DFT results

Within AFQMC on the volume (with the RPA's size correction), ScAl2CON in R-3m is found to have a bulk modulus by AFQMC of 188.4 GPa, a volume by AFQMC of 11.18 Å³ per atom and a correction by AFQMC to the volume of 0.5 %.
ordered Ge₀.₁₂₅Si₀.₈₇₅ in P4̄3m was studied in AFQMC on the volume (with the RPA's size correction), where its bulk modulus by AFQMC equals 97.2 GPa, its volume by AFQMC equals 20.31 Å³ per atom and its correction by AFQMC to the volume equals -0.6 %.
Within AFQMC on the volume (with the RPA's size correction), double perovskite Sr₂MgWO₆ in I4/m is found to have a bulk modulus by AFQMC of 144.5 GPa, a volume by AFQMC of 12.30 Å³ per atom and a correction by AFQMC to the volume of -0.6 %.
Within AFQMC on the volume (with the RPA's size correction), MgCdSi2P4 in I-4 is found to have a bulk modulus by AFQMC of 85.4 GPa, a volume by AFQMC of 20.83 Å³ per atom and a correction by AFQMC to the volume of -1.0 %.
ordered InAs₀.₂₅P₀.₇₅ in Amm2 was studied in AFQMC on the volume (with the RPA's size correction), where its bulk modulus by AFQMC equals 74.2 GPa, its volume by AFQMC equals 25.93 Å³ per atom and its correction by AFQMC to the volume equals -1.8 %.
Be₂Ge₂As₃P in C2 was studied in AFQMC on the volume (with the RPA's size correction), where its bulk modulus by AFQMC equals 84.8 GPa, its volume by AFQMC equals 19.05 Å³ per atom and its correction by AFQMC to the volume equals -0.6 %.
Within AFQMC on the volume (with the RPA's size correction), Sr₂AuSb in Fm3̄m is found to have a bulk modulus by AFQMC of 40.3 GPa, a volume by AFQMC of 29.93 Å³ per atom and a correction by AFQMC to the volume of -2.4 %.
Within AFQMC on the volume (with the RPA's size correction), chalcopyrite AgGaSe₂ is found to have a bulk modulus by AFQMC of 59.7 GPa, a volume by AFQMC of 24.50 Å³ per atom and a correction by AFQMC to the volume of -1.5 %. In the lab, it shows a bulk modulus of 54.8 GPa (chalcopyrite) and a volume of 24.42 Å³/atom (diffraction).
Within AFQMC on the volume (with the RPA's size correction), BaMgSbF in P4/nmm is found to have a bulk modulus by AFQMC of 41.7 GPa, a volume by AFQMC of 25.68 Å³ per atom and a correction by AFQMC to the volume of -1.6 %.
AlSiCN in P3m1 was studied in AFQMC on the volume (with the RPA's size correction), where its bulk modulus by AFQMC equals 212 GPa, its volume by AFQMC equals 10.46 Å³ per atom and its correction by AFQMC to the volume equals 0.7 %.
pseudocubic Si3P4 in P-43m was studied in AFQMC on the volume (with the RPA's size correction), where its bulk modulus by AFQMC equals 83.3 GPa, its volume by AFQMC equals 18.57 Å³ per atom and its correction by AFQMC to the volume equals -1.0 %.
RaMg₂Sb₂ in P3̄m1 was studied in AFQMC on the volume (with the RPA's size correction and r²SCAN+rVV10's curve), where its bulk modulus by AFQMC equals 38.6 GPa and its volume by AFQMC equals 33.11 Å³ per atom.